Computed values

1. Sr3V2O8 (C2/m, monoclinic), on the lattice of Ca3V2O8: PBEsol computed minimum direct energy gap 3.780 eV; vs measured: unstrained Sr3V2O8 (rhombohedral, R-3m): optical gap 3.85 eV (fundamental absorption boundary, optical absorption)
2. α-MoO3 (Pnma), +1.6% biaxial strain in the (100) plane: HSE06 computed minimum direct energy gap 4.332 eV; vs measured: MoO3 (orthorhombic alpha-MoO3, Pnma): smallest direct gap 3.2 eV (nanostructure, diffuse reflectance spectroscopy)
3. CdInAsTe (R3m, rhombohedral): PBEsol0 computed minimum direct energy gap 1.074 eV
4. Mo3Se4Te2 (P3m1, trigonal), at 1 GPa: r²SCANh computed minimum direct energy gap 1.281 eV